Simulation summary

PBEsol gives the (110) face of AuBa₂La (P4mm) (8.3 Å thick layer) a work function of 2.41 eV. PBEsol+DMFT gives a substitutional Re impurity in nickel (1/27 substitution) a largest lasting moment of a d shell in the paramagnet of 0.320 μB and a largest instantaneous moment of a d shell of 1.042 μB. PBEsol predicts that the (111) face of OSn₂Ti₆ (Fm3̄m) (19.1 Å thick layer) has a density of states within about 0.2 eV of the Fermi level of 1.254 states/eV per atom. r²SCAN+SOC gives a neutral Pd-on-Rh antisite (site 2 of 2) in Rh4PdAl5 (P4/mmm) (40-atom cell) a density of states within about 0.4 eV of the Fermi level of 0.316 states/eV per atom. PBEsol predicts that CdLiRbSe₂ (I4̄m2) has a shear modulus (Hill average) of 13.24 GPa, a Young's modulus (Hill average) of 33.63 GPa, an elastic constant C11 of 57.31 GPa, an elastic constant C12 of 9.03 GPa, an elastic constant C13 of 12.75 GPa and an elastic constant C33 of 38.09 GPa. PBEsol predicts that the (111) face of β-cobalt (18.0 Å thick layer) has a surface energy of 2.48 J/m². When Co (Fm-3m) is measured, the mean surface energy is 1.95 J/m² (solid-vapour, near melting point). HSEsol gives the (112̄0) face of AgIn₂Ni₂ (P3m1) (6.4 Å thick layer) a work function of 4.48 eV. r²SCAN+SOC gives a neutral Ti-on-Hf antisite defect (site 1 of 4) in ordered Hf₀.₈₇₅Ti₀.₁₂₅C (C2/m) (32 atoms per supercell, pure elements as reference) (remark: doubtful: it includes the strain energy of another functional's geometry) a formation energy of 0.51 eV. PBEsol gives a neutral Cr-on-W antisite defect in CrN₃TiW (P3m1) (24 atoms per supercell) a density of states within about 0.4 eV of the Fermi level of 0.530 states/eV per atom, a spin polarisation near the Fermi level of 3.32 %, a net spin moment of the cell of 0.396 μB and a largest spin moment on one atom of 0.143 μB. LDA gives the (100) face of gallium arsenide (P4₂/mnm) (17.3 Å thick layer) an ionization potential of 5.08 eV. As measured, GaAs (F-43m) has an ionisation energy of 5.4 eV (single crystal, (100) face, 298 K, photoemission yield spectroscopy). LDA gives the (110) face of GaMnRh₂ (Fm3̄m) (6.3 Å thick layer) (remark: doubtful) a spin polarisation near the Fermi level of 36.91 %. r²SCAN predicts that ordered Cd₀.₇₅Zn₀.₂₅Te (I4̄2m) has a shear modulus (Hill average) of 16.64 GPa, a Young's modulus (Hill average) of 44.21 GPa, an elastic constant C11 of 56.77 GPa, an elastic constant C12 of 36.15 GPa, an elastic constant C13 of 36.15 GPa and an elastic constant C33 of 56.42 GPa. r²SCAN predicts that the (010) face of Cu₃O₄Ti (Cm) (7.3 Å thick layer) has a work function of 5.59 eV. r²SCAN50 predicts that Pt substituting for Ti in rhombohedral BaTiO3 (R3m) (1 in 9) has a theoretical widest gap near the Fermi level of 7.007 eV and a theoretical gap between filled and empty levels of 7.007 eV. Experiment gives undoped BaTiO3 (P4mm) a band gap of 3.2 eV. PET-OMat-S (machine-learned potential) predicts that MgTe₃Zn₂ (Cc) has a volume of 31.2 Å³ per atom. r²SCAN gives CdHg4S5 (I-4) a volume of 26.0 Å³ per atom. r²SCAN predicts that MnV₃ (Fm3̄m) has a density of states within about 0.2 eV of the Fermi level of 1.023 states/eV per atom and a mean Fermi velocity of 4.060 10⁵ m/s. r²SCAN gives the (010) face of Cd₂PbSeTe₂ (Cm) (6.8 Å thick layer) a surface energy of 0.25 J/m². B1WC predicts that As₃CdCsMg₃ (Pmm2) has a theoretical widest gap near the Fermi level of 1.823 eV and a theoretical gap between filled and empty levels of 1.823 eV. BEEF-vdW gives Cu substituting for Pt (next to 1 Ge, 6 Pt and 3 Si) in Pt10GeSi4 (C2/m) (10% Cu) a density of states within about 0.4 eV of the Fermi level of 0.331 states/eV per atom. r²SCAN+D3(BJ) predicts that ZrSnS2Se2 (Pmn21) (remark: doubtful: it includes the strain energy of another functional's geometry) has a formation energy of -1.06 eV per atom. vdW-DF-cx predicts that a Sn atom occupying a W lattice site in Rh₃W (P6₃/mmc) (1/6 substitution) (remark: doubtful: it includes the strain energy of another functional's geometry) has a substitution energy of 0.23 eV. r²SCAN gives As₃Ba₄Mg₄O₂P (Amm2) a theoretical band gap of 0.67 eV. r²SCAN gives the (100) face of Mo₄Nb (I4/m) (10.6 Å thick layer) a work function of 4.17 eV.